formula  space group  system  theory  cell volume per atom [Å^3/atom]  expt.
cubic strontium stannate  -  -  DFT-PBEsol  13.4  SrSnO3 (Pnma): volume = 13.13 Å³/atom (diffraction)
AlNbO4 (aluminium niobate)  I-4m2, no. 119  -  DFT-PBEsol  11.4  -
TiSnSe4  P2/m  -  PBE+D3(BJ)  23.3  -
NbO4Ta  Cmmm, no. 65  2 GPa  RPBE  12.1  -
GeO8PbSiZr  P2, no. 3  -  DFT-PBEsol  10.7  -
CuAlTe2 (copper aluminum telluride)  R-3m, no. 166  -  DFT-PBE  22.8  -
3C-SiC  F-43m  +1% uniaxial strain along [001]  DFT-PBEsol  10.5  unstrained SiC (F-43m): volume = 10.35 Å³/atom (diffraction)
NbO4S2Sr2Zr  I4/m, no. 87  -  DFT (LDA)  15.9  -